r²SCAN, from the Fermi surface gives Mn2Pd4AlSn [No. 166] a mean plasma energy ħω_p of 5.80 eV.

r²SCAN, from the Fermi surface predicts that Cr5B2P [No. 140] has a mean plasma energy ħω_p of 2.81 eV.

r²SCAN, from the Fermi surface predicts that Mg2CoAl8 [No. 123] has a mean plasma energy ħω_p of 5.86 eV.

r²SCAN, from the Fermi surface predicts that Mg2Ni2Ge [No. 15] has a mean plasma energy ħω_p of 4.20 eV.

r²SCAN, from the Fermi surface gives Sc2AsS [R-3m] a mean plasma energy ħω_p of 4.89 eV.

r²SCAN, from the Fermi surface predicts that Ba8Ta7O24 [No. 156] has a mean plasma energy ħω_p of 1.12 eV.

r²SCAN+rVV10, from the Fermi surface predicts that CsPt2Bi2 [No. 12] has a mean plasma energy ħω_p of 3.59 eV.

r²SCAN, from the Fermi surface gives WRh [No. 51] a mean plasma energy ħω_p of 6.73 eV.

r²SCAN, from the Fermi surface gives Sr2NbO4 [No. 139] a mean plasma energy ħω_p of 2.95 eV.

r²SCAN, from the Fermi surface predicts that B20-type manganese monogermanide has a mean plasma energy ħω_p of 2.05 eV.

r²SCAN, from the Fermi surface gives MgAuSb [F-43m] a mean plasma energy ħω_p of 2.58 eV.

r²SCAN, from the Fermi surface predicts that ZrS (zirconium monosulfide) [No. 129] has a mean plasma energy ħω_p of 5.88 eV.

r²SCAN, from the Fermi surface predicts that Ni3PtAl4 [No. 123] has a mean plasma energy ħω_p of 6.41 eV.

r²SCAN, from the Fermi surface predicts that WC-type hafnium mononitride has a mean plasma energy ħω_p of 0.66 eV. Measurements on HfN (Fm-3m) find a plasma energy of 8.09 eV (film, 295 K, Drude-Lorentz fit to published optical spectra).

r²SCAN, from the Fermi surface gives CrB-type ScSi [Cmcm] a mean plasma energy ħω_p of 4.05 eV.

r²SCAN, from the Fermi surface predicts that K3Sr [Pm-3m] has a mean plasma energy ħω_p of 4.06 eV.